Simulation summary

Compound	Symmetry	System	Functional	Remark	Result	lab value
NaCl-type CdS	-	-	LDA	-	longitudinal acoustic velocity (polycrystalline average) 5.008 km s⁻¹; transverse sound velocity v_t of the polycrystalline aggregate 2.610 km s⁻¹; θ_D from elastic constants 325.5 K	CdS (P63mc): longitudinal speed of sound = 4.25 km/s (single crystal, low temperature, resonant Brillouin scattering), Debye temperature = 215 K (from elastic constants, low-temperature limit, T = 0); CdS (wurtzite, P63mc): transverse speed of sound = 1.84 km/s
zincblende MgSe(110)	-	film thickness 12.6 Å	PBEsol+D3	-	calculated energy band gap 2.6 eV	bulk MgSe (zinc blende, F-43m): band gap = 4.05 eV (300 K)
Ba2PCl(11-20)	R-3m	film thickness 9.1 Å	HSE06@PBE	-	CBM depth below vacuum 1.6 eV	-
TaN	-	(10-10) thin film, ~8 Å thick	PBE	-	work function φ 4.3 eV	-
ordered Hf0.5Zr1.5CSi	Pm	-	r2SCAN	-	density of states within about 0.4 eV of the Fermi energy 0.273 states/eV per atom	-
alpha-PtO2	P-3m1	Br substituting for O, 1 in 18	MACE-MPA-0+D3(BJ) (machine-learned potential)	-	ΔE_sub 1.5 eV	-
MoTiC	P3m1	sulfur-for-carbon substitution (S_C), 1 out of 9	MACE-MPA-0 (machine-learned potential)	-	ΔE_sub 1.0 eV	-
ordered Si2.5Ge0.5N4	Pm	-	PBEsol	-	average distance from Si to its 4 nearest neighbors 1.744 Å; average distance from Ge to its 4 nearest neighbors 1.816 Å	-
NbTaPdS6	Cm	neutral interstitial hydrogen atom (H_i), 27-atom supercell	PBE+D3(BJ)	-	maximum host-atom displacement 0.099 Å	-
Gd2BiO2	I4/mmm	-	PBEsol	-	unit cell dimension a 3.873 Å; c-axis length 13.49 Å; density 9.117 g/cm³; mean nearest-neighbor separation 2.503 Å; minimum interatomic distance 2.245 Å	a = 3.918 Å (powder)
CaCu5	P6/mmm	-	PBEsol	-	density of states within about 0.4 eV of the Fermi energy 0.408 states/eV per atom	-
ordered MoS1.5Se0.5	P3m1	neutral missing selenium atom (V_Se), 24-atom supercell	r2SCAN0	-	calculated widest DOS gap near the Fermi level E_F 1.623 eV; calculated highest occupied to lowest unoccupied eigenvalue gap 1.623 eV	MoS1.5Se0.5 (alloy, P63/mmc): optical gap = 1.79 eV (1 layer, photoluminescence)
Bi2SbGaTe6	Cm	sheet, 1 layer	rev-vdW-DF2	doubtful	ionization potential 5.3 eV	-
ordered Zr0.5Ti0.5Si2(110)	F222	film thickness 4.2 Å	r2SCAN	-	density of states within about 0.2 eV of the Fermi energy 0.350 states/eV per atom	-
ordered AlP0.5As0.5(11-20)	R3m	film thickness 3.9 Å	PBEsol	-	CBM depth below vacuum 3.8 eV	-
rocksalt BaS(110)	-	film thickness 9.1 Å	BLYP+D3(BJ)	doubtful: it includes the strain energy of another functional's geometry	surface formation energy 1.0 J m⁻²	-
NaCl-type BaSe(001)	-	film thickness 13.1 Å	TPSS	-	ionization potential 4.2 eV	BaSe (cubic, Fm-3m): ionisation energy = 4.7 eV (298 K, photoelectric threshold)
HfSTe	-	neutral Te vacancy in a sheet, under +2% of biaxial strain in its plane, 36-atom cell, from the pure elements	PBEsol	doubtful: it includes the strain energy of another functional's geometry	formation energy 2.4 eV	-
LuRbOS	R3m	-	PBE	-	E_f -2.1 eV atom⁻¹	-
ordered Sn0.125Si0.375Ge0.5	Amm2	-	PBE	doubtful: the cell and its end members may not have kept one structure	excess enthalpy over a mechanical mixture of Fmmm SnGe and Fmmm SiGe 34.96 meV atom⁻¹	-
wurtzite CdSe	P63mc	-	PBE	-	calculated energy band gap 0.5 eV	band gap = 1.7 eV (300 K)
CdSn3O4	Amm2	sheet, 1 layer	PBE+D3(BJ)	doubtful	CBM depth below vacuum 3.6 eV	-
Ga2In3ScN6	Cm	-	PET-OMAD-S (machine-learned potential)	-	cell volume per atom 14 Å³/atom	-
AlCr3O4Cl4	Amm2	freestanding sheet, 2 layers thick	r2SCAN	-	total magnetic moment per atom 0.8 μ_B/atom	-